[HSE06] CuHg2AlTeS3 in P1: average volume per atom = 24.1 Å³ per atom
[r2SCAN-L] YFCl2 in C2/c, #15: formation energy from the elements = -3.12 eV/atom
[r2SCAN] SrZn2O3 in Immm, #71: static k value = 21.4
[PET-OMat-S (machine-learned potential)] cotunnite hafnia, -3% uniaxial strain along [010], other dimensions held: E_strain = 9.741 meV atom⁻¹, uniaxial stress σ (positive in tension) = -11.02 GPa
[HSE06] SrCu2Ag3 in R3m, #160: average DOS within approximately ±0.4 eV of the Fermi level = 0.358 states/eV per atom, maximum zone-centre vibrational frequency of the computational cell = 214.3 1/cm
[PET-OMAD-S (machine-learned potential)] beryllium selenide in P4_2/mnm, #136: maximum zone-centre vibrational frequency of the computational cell = 573.5 1/cm
[PET-OMat-S (machine-learned potential)] TaTi4VC3 in P3m1, #156 (remark: without LO-TO splitting): top zone-centre optical mode = 643 1/cm
[HSE12] BaSrSn in F-43m, #216: computed band-gap energy = 0.87 eV
[HSE06] CaAgCu in P4/nmm, #129, on the lattice of CaMgCu: average DOS within approximately ±0.2 eV of the Fermi level = 0.316 states/eV per atom
[PBEsol] Li2LuBiTe4 in P2/m, #10: average high-frequency dielectric constant = 12.26, static refractive index n(0) averaged over directions = 3.502
[HSE06] BaZnGe in P4/nmm, #129: average DOS within approximately ±0.4 eV of the Fermi level = 0.143 states/eV per atom
[PET-OMat-S (machine-learned potential)] Y2LaCu in P4mm, #99 (remark: without LO-TO splitting): top zone-centre optical mode = 129 1/cm
[HISS] strontium metatantalate in Pbam, #55: average volume per atom = 13.2 Å³ per atom [expt.: SrTa2O6 (Pnma): volume 13.12 Å³/atom (diffraction)]
[LDA] MgCuIn in F-43m, #216: single-crystal elastic constant C44 = 27.26 GPa, Poisson's ratio (Hill) = 0.322, longitudinal acoustic velocity (polycrystalline average) = 4.327 km s⁻¹, S-wave velocity of the polycrystalline material = 2.219 km s⁻¹, Debye temperature (elastic) = 278.2 K
[HSE06] InGa2BSb4 in R3m, #160: average DOS within approximately ±0.2 eV of the Fermi level = 0.038 states/eV per atom
[HSE06] MgBiO3 in R-3, #148, -2% biaxial strain in the (10-10) plane: computed direct band gap = 2.548 eV, E_strain = 8.685 meV atom⁻¹, mean biaxial stress (tension positive) = -5.276 GPa